orthorhombic intermetallic CrReFeAl (Pmmm) by DFT-PBEsol -> highest zone-centre vibration of the computed cell 431.2 cm⁻¹
tetragonal hafnium zirconium oxide (HfZrO4) (P-42_1m) by PET-OMat-S+D3(BJ) (machine-learned potential) -> volume 12.7 Å³ per atom
orthorhombic intermetallic La4PtIn3 (Pmm2) by MACE-MPA-0 (machine-learned potential) (remark: doubtful: it relaxed to a cell whose proportions differ from the given one's by over 8%) -> lowest optical phonon at the zone centre (negative if imaginary) 11.53 cm⁻¹
tetragonal yttrium bismuth oxide (Y2BiO2) (I4/mmm) by DFT-HSE06 -> volume 20.1 Å³ per atom
CuAu-ordered CuInTe2 by DFT-PBEsol (remark: without LO-TO splitting) -> highest zone-center phonon 177 cm⁻¹
monoclinic SnZrSi2O7 (C2), at the lattice parameters of SnZrGe2O7 by MACE-MPA-0 (machine-learned potential) -> lowest optical phonon at the zone centre (negative if imaginary) -40.52 cm⁻¹
rhombohedral tin germanide (SnGe3) (R3m) by optB88-vdW -> density of states within about 0.2 eV of the Fermi level 0.069 states/eV per atom
cubic yttrium gallium nitride (Y3GaN) (Pm-3m), uniaxial strain ∥ [001]: -0.8% by MACE-MPA-0 (machine-learned potential) -> energy relative to the unstrained cell 0.646 meV/atom, uniaxial stress, positive in tension -1.220 GPa
TaNb2Si3C6 (P3m1), on the lattice of TaTi2Si3C6 by rMS-RPBEl -> calculated band gap 0.00 eV
cubic barium hafnium zirconium oxide (Ba2HfZrO6) (Fm-3m), -3% biaxial strain parallel to (001), zero out-of-plane strain by BEEF-vdW -> calculated band gap 3.51 eV
tetragonal AuAl3As2Se2 (P-4m2) by DFT-PBEsol -> lowest optical phonon at the zone centre (negative if imaginary) -27.34 cm⁻¹
ScVF6 (Fm-3m) by PET-OMat-S (machine-learned potential) -> bulk modulus 96 GPa
rutile HfO2, biaxial ε_∥ = +1%, (001) plane by DFT (LDA) -> calculated band gap 3.76 eV; vs expt.: unstrained HfO2 (phase not stated): band gap = 5.68 eV (approximate value)
trigonal magnesium beryllium zinc selenide (MgBeZnSe3) (P3m1), under +2.4% shear between [1-100] and [0001] by N12 -> mean electronic relative permittivity 5.834, long-wavelength refractive index (mean over directions) 2.415
Hf2MoAg (P4/mmm) by PET-MAD-S 1.6 (machine-learned potential) (remark: without LO-TO splitting) -> highest zone-center phonon 212 cm⁻¹
hexagonal zinc antimonide (Zn7Sb) (P-6m2) by DFT-PBEsol (remark: without LO-TO splitting) -> highest zone-center phonon 199 cm⁻¹
tetragonal magnesium cadmium mercury selenide (MgCd2HgSe4) (I-42m) by DFT (LDA) -> hole mass (harmonic mean over directions) 0.168 m_e
orthorhombic indium aluminum gallium phosphide (InAlGa2P4) (Amm2), at the lattice parameters of InAlGa2As4 by DD-r2SCANH -> calculated band gap 1.72 eV
orthorhombic intermetallic Mo3Al5 (Cmmm), at the lattice parameters of Ta3Al5 by DFT (LDA) -> density of states within about 0.2 eV of the Fermi level 0.780 states/eV per atom
tetragonal potassium rubidium lithium telluride (KRbLi2Te2) (P4mm) by DFT-r2SCAN -> lattice constant a 4.899 Å, lattice constant c 7.857 Å, density 3.466 g/cm³, mean distance to the nearest neighbour 3.114 Å, mean distance from K to its 14 nearest neighbours 3.852 Å
triclinic CsRbHOCl (P1), biaxial ε_∥ = +0.75%, (001) plane by DFT-r2SCAN -> energy relative to the unstrained cell 0.345 meV/atom, mean in-plane stress, positive in tension 0.267 GPa
InAsO4 (Cmcm) by DFT (LDA) -> hole mass (harmonic mean over directions) 1.590 m_e, shear modulus (Hill average) 41.37 GPa, Young's modulus (Hill average) 106.0 GPa, Poisson's ratio (Hill average) 0.281, longitudinal speed of sound in a polycrystal 4.945 km/s
BaBi2O6 (P-31m) by DFT-r2SCAN -> formation energy -1.53 eV per atom
monoclinic BaSrH3Br (C2/m) by RPA@r2SCAN -> energy of mixing from Ba2H3Br and Sr2H3Br in the P-3m1 structure 2.955 meV/atom
tetragonal zinc tungsten oxide (ZnWO4) (I4_1/a) by r2SCAN-L -> volume 11.2 Å³ per atom; vs expt.: ZnWO4 (P2/c): volume = 11.03 Å³/atom (diffraction)
AuAgIn2 (Pm) by SevenNet-0 (machine-learned potential) -> bulk modulus 53 GPa
tetragonal calcium ruthenium iridium arsenide (CaRuIrAs2) (I-4m2) by DFT-r2SCAN -> density 8.539 g/cm³, mean distance to the nearest neighbour 2.596 Å, lattice constant a 4.099 Å, lattice constant c 11.19 Å, mean distance from the Ca site to its 22 nearest neighbours 3.564 Å
monoclinic cadmium mercury zinc sulfide (Cd2Hg2ZnS5) (Cm) by DFT-PBEsol -> hole mass (harmonic mean over directions) 0.167 m_e, shear modulus (Hill average) 19.21 GPa, Young's modulus (Hill average) 52.36 GPa, Poisson's ratio (Hill average) 0.363, longitudinal speed of sound in a polycrystal 3.870 km/s
RuPd2NiGe2 (P-4m2), +0.5% uniaxial strain along [001] by DFT (LDA) -> density of states within about 0.2 eV of the Fermi level 0.781 states/eV per atom
trigonal Cd3HgSTe3 (P3m1) by TASK -> electron effective mass 0.11 electron masses
orthorhombic intermetallic HfSc3Co2 (Fmm2) by SevenNet-0 (machine-learned potential) -> volume 18.5 Å³ per atom
orthorhombic ZnSiN2 (Pna21), -1% biaxial strain in the (001) plane by DFT-r2SCAN -> calculated band gap 4.03 eV